According to DFT-r2SCAN, monoclinic SbP4TaO10 (Pc) has a formation energy from the elements of -1.79 eV per atom.

At the PBE+D3(BJ) level, GeF2 (Pnma) (-1.5% biaxial strain in the (010) plane) shows a calculated energy band gap of 4.12 eV.

According to DFT-PBEsol, monoclinic VNaP2S7 (C2) has a magnetic moment per atom of 0.18 μB/atom.

In the lab, Al2O3 (Pna21) shows a = 4.844, b = 8.33, c = 8.955 Å (diffraction, on the paper's own axes). In the lab, unstrained Al2O3 (κ, Pna21) shows a density of 3.72 g/cm³. At the DFT-r2SCAN level, orthorhombic Al2O3 (Pna2_1) (-1.2% biaxial strain in the (010) plane) shows a length of lattice vector a of 4.776 Å, a cell length b of 8.389 Å, a lattice parameter c of 8.825 Å, a density ρ of 3.831 g/cm3, an avg. NN distance r_NN of 1.791 Å and a smallest first-neighbour distance of aluminum of 1.734 Å.